DFT results

| crystal | space group | theory | remark | calculated band-gap energy [eV] | observed |
|---|---|---|---|---|---|
| KCuHfS3 | Cmcm | HSE06 hybrid DFT | - | 1.69 | band gap = 1.7 eV (powder, diffuse reflectance) |
| TlGa11Sb12 | P3m1 | r2SCAN+rVV10 | - | 0.23 | - |
| Ba3Sb2O | Pbam | HSE06 hybrid DFT | - | 0.95 | - |
| Zn24Be3S26 | Cm | HSE06 hybrid DFT | - | 2.60 | - |
| Cs7O2Te | I4/mmm | r2SCAN+rVV10 | - | 0.00 | - |
| Cu16GaB15S32 | P-4 | r2SCANh | - | 2.64 | - |
| Ga2TeSe | R3m | HSE06+D3 | - | 1.11 | GaTe0.5Se0.5 (alloy, monoclinic, C2/m): band gap = 1.8 eV (nanostructure, photoluminescence) |
| Ta2CoIr3 | I41md | r2SCAN meta-GGA | - | 0.00 | - |
| KNaLi2Ge12P12 | Pm | r2SCAN+rVV10 | - | 1.05 | - |
| VAsO4 | P213 | evGW0 | - | 5.57 | - |
| Hg20BeS21 | P3 | HSEsol | - | 0.49 | - |
| Bi2Mg23Hg8Te31 | Pm | HSEsol | - | 1.02 | - |
| TcB6O12 | P-1 | r2SCAN+rVV10 | - | 0.27 | - |
| SmZrN2 | R-3m | DFT (PBEsol) | 4f levels left out | 0.00 | - |
| scheelite strontium tungstate | I41/a | DD-r2SCANH with spin-orbit coupling | - | 7.50 | - |
| Cs2Cu2MgI6 | P21/m | HSE06 hybrid DFT | - | 3.26 | - |
| LiPt8Cu15 | Fmmm | r2SCAN meta-GGA | - | 0.00 | - |
| GaAlTe2 | R3m | HSE06 hybrid DFT | - | 1.37 | - |
| Ba12MoZnSn3P11 | P1 | r2SCAN+rVV10 | - | 0.44 | - |
| Y4Pt9Al24 | C2/m | r2SCAN meta-GGA | - | 0.00 | - |
| LaAgAlTaO6 | P4/nmm | r2SCAN meta-GGA | - | 3.50 | - |
| Rb3MnRh2Hf4O14 | P-1 | HSE06 hybrid DFT | - | 3.18 | - |
| Cd2RuCl6 | R-3 | HSE06 hybrid DFT | - | 3.12 | - |
| YThAsO2 | C2/m | HSE06 hybrid DFT | - | 1.48 | - |